compound; space group; experiment; method; remark; longitudinal speed of sound in a polycrystal [km/s]; transverse speed of sound in a polycrystal [km/s]; elastic Debye temperature [K]
Pb3SnS4; Pm-3m; -; PET-MAD-S 1.6 (machine-learned potential); -; 3.703; 2.020; 225.6
IrGe; F-43m; IrGe (orthorhombic MnP-type, Pnma): Debye temperature = 158 K (ceramic, calorimetric, low-temperature specific heat fit below 6 K); HSE12; -; 3.857; 1.110; 137.9
WCo5; Cmmm; -; DFT-r2SCAN; -; 5.733; 3.106; 460.0
Cu6PbWS8; F-43m; -; PET-OMAD-S (machine-learned potential); -; 4.048; 1.996; 247.3
Tl2LiAlH6; Fm-3m; -; SevenNet-l3i5 (machine-learned potential); -; 2.339; 1.013; 146.8
B20 CoSi; P213; Debye temperature = 510 K (calorimetric); DFT-r2SCAN; -; 7.842; 4.392; 664.1
Sr4Al6O12S; I-43m; -; SevenNet-l3i5 (machine-learned potential); -; 6.528; 3.255; 416.8
LiNbRhAl; F-43m; -; MACE-MPA-0 (machine-learned potential); -; 6.631; 3.775; 512.4
NpSb (neptunium antimonide); P4/mmm; -; DFT-PBEsol; -; 3.251; 1.697; 195.6
CaMg; Pm-3m; -; SevenNet-0 (machine-learned potential); -; 4.625; 2.402; 254.2
ordered Mg0.25Zn0.75Te; P-43m; -; PET-MAD-S 1.6+D3(BJ) (machine-learned potential); -; 3.729; 1.966; 212.6
IrPb2; Fm-3m; -; MACE-MPA-0 (machine-learned potential); -; 3.034; 1.459; 166.8
CoPt; Pnma; -; DFT-PBEsol; -; 4.800; 2.372; 337.4
MgLaYAl; P-43m; -; vdW-DF2; -; 4.310; 2.455; 266.1
Ta3TiMn8Ga4; Pm-3m; -; PET-OMat-S (machine-learned potential); -; 5.623; 3.176; 444.2
Co2Ag; I4/mmm; -; DFT-PBEsol; -; 5.155; 2.681; 384.0
ordered Zn0.25Mg0.75S; P-43m; -; MACE-MPA-0 (machine-learned potential); -; 3.650; 2.127; 239.4
Co8Mn3FeGa4; Pm-3m; -; SevenNet-0 (machine-learned potential); -; 5.399; 2.485; 366.2
WSi; P2_13; -; MACE-MPA-0 (machine-learned potential); -; 5.298; 2.469; 338.1
WLi6; Fm-3m; -; PET-OMAD-S (machine-learned potential); -; 3.783; 2.099; 265.7
InCoSb; F-43m; -; SevenNet-0 (machine-learned potential); -; 4.055; 1.669; 207.1
TaRuFeIn; F-43m; -; MACE-MPA-0 (machine-learned potential); -; 5.310; 2.825; 376.9
MnCu3Te2Se2; Cmm2; -; DFT-PBEsol; -; 2.933; 1.613; 190.5
Cr3Fe; Pm-3n; -; MEAM (force field); -; 6.655; 3.630; 519.6
BaB6 (barium hexaboride); Pm-3m; Debye temperature = 824 K; DFT-PBEsol; -; 8.654; 5.519; 814.5
FeIrNi6; P4/mmm; -; DFT-PBEsol; -; 5.719; 2.983; 445.9
rock-salt calcium oxide; Fm-3m; longitudinal speed of sound = 7.933 km/s (rock salt, 273 K, Hill average of single-crystal constants, ultrasonic pulse), transverse speed of sound = 4.92 km/s (298 K), Debye temperature = 673 K (rock salt, single crystal, 298 K, from elastic constants, Hill average from single-crystal constants); PET-OMat-S (machine-learned potential); -; 7.883; 4.687; 638.5
TaNi7; Fm-3m; -; SevenNet-0 (machine-learned potential); -; 5.240; 2.369; 350.8
SrIn; Pm-3m; -; DFT-PBEsol; -; 3.325; 1.950; 202.7
LaAuCu4; F-43m; -; DFT-PBEsol; -; 4.032; 1.871; 252.2
Ti3Ir; P4/mmm; Ti3Ir (A15, Pm-3n): Debye temperature = 238 K; DFT-PBEsol; -; 5.399; 2.710; 366.5
MnPtCoGe; F-43m; -; DFT-r2SCAN; doubtful: the cell is unstable against strain in DFT; 4.719; 2.280; 318.6